DFT results

[GGA-PBE] orthorhombic BaFe2S3 in Cmcm, no. 63 (remark: doubtful): cell length a = 8.725 Å, lattice constant b = 10.68 Å, lattice constant c = 5.156 Å, D_calc = 4.771 g/cc, mean nearest-neighbour distance = 2.340 Å, smallest interatomic separation = 2.158 Å; vs measured: a = 8.787, b = 11.225, c = 5.288 Å (orthorhombic ladder structure, 295 K, neutron powder diffraction, on the paper's own axes)
[GGA-PBEsol] rhombohedral BiNaS2(11-20) in R-3m, no. 166, 8.1 Å thin film: specific surface energy = 0.45 J m-2
[GGA-PBEsol] W2B in I4/mcm, (101) surface, 5.4 Å film: near-Fermi-level density of states (DOS, window half-width ≈ 0.2 eV) = 0.735 states/eV per atom
[WC] cubic Ni in Fm-3m, no. 225: net spin moment = 0.63 μ_B/atom; vs measured: saturation moment per atom = 0.604 μB (fcc)
[GGA-PBEsol] tetragonal NiPtSi2(110) in P4mm, no. 99, 4.6 Å thin film (remark: doubtful: the cells may differ in a second way, such as a distortion that only some of them made, so their differences needn't come from the stated change): specific surface energy = 0.98 J m-2
[GGA-PBEsol] RhCo4 in I4/m: average volume per atom = 11.2 Å^3/atom
[r²SCAN] orthorhombic AsGaIn2P2(010) in Imm2, no. 44, 18.3 Å thin film: theoretical band gap Eg = 1.34 eV
[mBJ] α-Ge3N4, substitutional S on the N site (S_N) (site 1 of 4), 1 out of 16: theoretical maximum gap around the Fermi energy = 3.077 eV, theoretical energy of the lowest unoccupied state relative to the highest occupied state = 0.000 eV